First-principles data

crystal; space group; case; measured; theory; result
cubic barium zirconate; Pm-3m; at 5 gigapascals; BaZrO3 (Pm-3m) at ambient pressure: Poisson's ratio 0.237 (polycrystal, 96% dense, 298 K), Debye temperature 544 K (from elastic constants, ultrasonic pulse echo); BLYP; "Voigt-Reuss-Hill Poisson ratio ν_VRH 0.255; aggregate compressional wave velocity VP 6.897 km/s; transverse elastic wave velocity in the polycrystal 3.954 km/s; Debye characteristic temperature from elastic data 529.4 K"
AuCs; Pm-3m; -; Debye temperature 72 K (CsCl type, 4.2 K, from recoil-free fraction relative to metallic Au, at 1 bar, 197Au Mössbauer spectroscopy); DFT (PBEsol); "Voigt-Reuss-Hill Poisson ratio ν_VRH 0.269; aggregate compressional wave velocity VP 1.852 km/s; transverse elastic wave velocity in the polycrystal 1.042 km/s; Debye characteristic temperature from elastic data 104.3 K"
zincblende tin carbide; F-43m; -; -; DFT (PBE); "Voigt-Reuss-Hill Poisson ratio ν_VRH 0.220; HV (empirical estimate) 12.94 GPa; aggregate compressional wave velocity VP 5.999 km/s; transverse elastic wave velocity in the polycrystal 3.596 km/s; Debye characteristic temperature from elastic data 466.4 K"
α-cesium lead iodide; Pm-3m; -; -; PBE+D3(BJ); "Voigt-Reuss-Hill Poisson ratio ν_VRH 0.300; aggregate compressional wave velocity VP 2.455 km/s; transverse elastic wave velocity in the polycrystal 1.312 km/s; Debye characteristic temperature from elastic data 117.7 K"
TaTi3C4; Pm-3m; -; -; DFT (PBE); "Voigt-Reuss-Hill Poisson ratio ν_VRH 0.212; aggregate compressional wave velocity VP 8.465 km/s; transverse elastic wave velocity in the polycrystal 5.115 km/s; Debye characteristic temperature from elastic data 769.5 K"
NaSn3; Pm-3m; lattice parameters set to NaPb3 values; -; DFT (PBEsol); "Voigt-Reuss-Hill Poisson ratio ν_VRH 0.342; aggregate compressional wave velocity VP 2.609 km/s; transverse elastic wave velocity in the polycrystal 1.277 km/s; Debye characteristic temperature from elastic data 139.8 K"
BaSrTi2O6; Fm-3m; -; -; DFT (LDA); "Voigt-Reuss-Hill Poisson ratio ν_VRH 0.238; aggregate compressional wave velocity VP 7.934 km/s; transverse elastic wave velocity in the polycrystal 4.649 km/s; Debye characteristic temperature from elastic data 671.3 K"
cubic SrSnO3; Pm-3m; -; -; DFT (LDA); "Voigt-Reuss-Hill Poisson ratio ν_VRH 0.256; aggregate compressional wave velocity VP 6.858 km/s; transverse elastic wave velocity in the polycrystal 3.930 km/s; Debye characteristic temperature from elastic data 554.2 K"
clausthalite (lead selenide); -; -; Poisson's ratio 0.27 (polycrystal, PECS sintered), longitudinal speed of sound 3220 m/s (NaCl type), transverse speed of sound 1750 m/s (300 K, ultrasonic pulse-echo), Debye temperature 138 K (200 K, calorimetric); rev-vdW-DF2; "Voigt-Reuss-Hill Poisson ratio ν_VRH 0.260; aggregate compressional wave velocity VP 3.307 km/s; transverse elastic wave velocity in the polycrystal 1.883 km/s; Debye characteristic temperature from elastic data 202.0 K"
lithium arsenide; Fm-3m; -; -; DFT (PBEsol); "Voigt-Reuss-Hill Poisson ratio ν_VRH 0.176; aggregate compressional wave velocity VP 5.547 km/s; transverse elastic wave velocity in the polycrystal 3.479 km/s; Debye characteristic temperature from elastic data 469.9 K"
L12 PdCu3; Pm-3m; -; PdCu3 (Fm-3m): Debye temperature 323 K (calorimetric, disordered); PW91; "Voigt-Reuss-Hill Poisson ratio ν_VRH 0.360; aggregate compressional wave velocity VP 4.831 km/s; transverse elastic wave velocity in the polycrystal 2.260 km/s; Debye characteristic temperature from elastic data 324.2 K"
rock-salt ScN; Fm-3m; -; Debye temperature 721 K; DFT (PBE); "Voigt-Reuss-Hill Poisson ratio ν_VRH 0.191; aggregate compressional wave velocity VP 9.766 km/s; transverse elastic wave velocity in the polycrystal 6.033 km/s; Debye characteristic temperature from elastic data 877.6 K"
Sr; Fm-3m; -; Poisson's ratio 0.28 (fcc, polycrystal); DFT (PBEsol); Voigt-Reuss-Hill Poisson ratio ν_VRH 0.289
cubic strontium titanate; Pm-3m; -; Poisson's ratio 0.236, longitudinal speed of sound 8.03 km/s (perovskite structure, polycrystal), transverse speed of sound 4.77 km/s (perovskite, isotropic aggregate value), Debye temperature 433 K (oxygen-deficient, n-type); DFT (PBEsol); "Voigt-Reuss-Hill Poisson ratio ν_VRH 0.238; aggregate compressional wave velocity VP 8.141 km/s; transverse elastic wave velocity in the polycrystal 4.773 km/s; Debye characteristic temperature from elastic data 691.5 K"
γ-copper(I) iodide; -; -; longitudinal speed of sound 2.797 km/s (zincblende, single crystal, 300 K, Hill average of single-crystal constants, ultrasonic pulse), Debye temperature 181 K (zincblende); PBE+D3; "Voigt-Reuss-Hill Poisson ratio ν_VRH 0.376; aggregate compressional wave velocity VP 3.332 km/s; transverse elastic wave velocity in the polycrystal 1.486 km/s; Debye characteristic temperature from elastic data 164.5 K"
B1 magnesium sulfide; -; -; -; DFT (PBE); "Voigt-Reuss-Hill Poisson ratio ν_VRH 0.217; aggregate compressional wave velocity VP 7.392 km/s; transverse elastic wave velocity in the polycrystal 4.446 km/s; Debye characteristic temperature from elastic data 559.8 K"